First-principles data

PtTe [#166], (10-10) biaxial strain, ε = -1.2%
functional: r2SCAN+D3(BJ)
computed band-gap energy: 0.00 eV
measured: unstrained PtTe (R-3m): band gap = 0 eV (a metal, no gap)

SnIn2CuO6 [#187]
functional: BLYP
computed band-gap energy: 0.00 eV

SnGe3Se3Te [#6], (001) biaxial strain, ε = -1.5%
functional: HSE06
computed band-gap energy: 0.62 eV

BaSnTi2O6 [P4/mmm]
functional: PBEsol
computed band-gap energy: 1.39 eV

chalcopyrite cadmium germanium diphosphide, ε_[100] = -0.75%, uniaxial
functional: HSE06@PBE
computed band-gap energy: 1.58 eV
measured: unstrained CdGeP2 (I-42d): band gap = 1.8 eV (0 K)

WSSe [#156]
functional: HSE06@PBE
computed band-gap energy: 1.09 eV
measured: WSSe (P3m1): optical gap = 1.9 eV (film, 1 layer, 0 K, photoluminescence)

rutile GeO2 [P42/mnm]
functional: HSE06@PBE
computed band-gap energy: 3.76 eV
measured: band gap = 4.68 eV (rutile, 10 K, optical absorption)

SiPCl [P1], -1.6% uniaxial strain along [001]
functional: HSE06@PBE
computed band-gap energy: 1.34 eV

NaLaZr2O6 [P4/mmm]
functional: HSE06@PBE
computed band-gap energy: 5.00 eV

MgCo2O4 [Pmmn]
functional: r2SCAN0
computed band-gap energy: 5.13 eV

hexagonal gallium mononitride
functional: PBE0@PBE
computed band-gap energy: 3.85 eV
measured: band gap = 3.39 eV (2H, direct)

In4PO4I [#12]
functional: HSE06
computed band-gap energy: 0.00 eV